DFT-r2SCAN gives LiB₆N₄ [P3̄m1] a mean atomic volume of 10.1 Å³/atom.
DFT-r2SCAN predicts that Pt₇Al [P4/mbm] has a mean atomic volume of 15.0 Å³/atom.
DFT-r2SCAN predicts that Pt₄SnSb₃ [P6₃/mmc] has a mean atomic volume of 20.7 Å³/atom.
r²SCAN+rVV10 predicts that IrHgIn₂ [P4₂/mnm] has a mean atomic volume of 22.1 Å³/atom.
DFT-r2SCAN gives KSr₅Mn₆O₁₈ [Cmcm] a mean atomic volume of 11.6 Å³/atom.
r²SCAN+rVV10 gives Ni₂Mn₂Th₅N₉ [I4/mmm] a mean atomic volume of 13.8 Å³/atom.
r²SCAN+rVV10 predicts that LiMg₂CoAs₂ [P4̄m2] has a mean atomic volume of 18.5 Å³/atom.
r²SCANh predicts that NdAl₃C₃ [P6₃/mmc] has a mean atomic volume of 13.1 Å³/atom.
DFT-r2SCAN gives Ba2Y2Sc6In4O3 [I-4m2] a mean atomic volume of 23.0 Å³/atom.
r²SCAN+rVV10 predicts that Mg₂HfTiN₄ [C2/c] has a mean atomic volume of 10.5 Å³/atom.
r²SCANh gives Mg₂₃ON₁₅H [P1] a mean atomic volume of 12.2 Å³/atom.
DFT-r2SCAN gives rutile IrO₂ a mean atomic volume of 10.6 Å³/atom. Measurements on IrO2 (P42/mnm) find a volume of 10.68 Å³/atom (diffraction).
DFT-r2SCAN gives K₃Bi₂V₃O₁₂ [C2/c] a mean atomic volume of 15.8 Å³/atom. When it is measured, the volume is 15.81 Å³/atom (diffraction).
DFT-r2SCAN predicts that α-Zn₂V₂O₇ [C2/c] has a mean atomic volume of 13.2 Å³/atom. In the lab, Zn2V2O7 (C2/m) shows a volume of 12.71 Å³/atom (diffraction).
DFT-r2SCAN gives K2MgAu9 [Pmmm] a mean atomic volume of 21.5 Å³/atom.
r²SCAN+rVV10 gives TaVO₄ [P4̄2₁m] a mean atomic volume of 10.9 Å³/atom.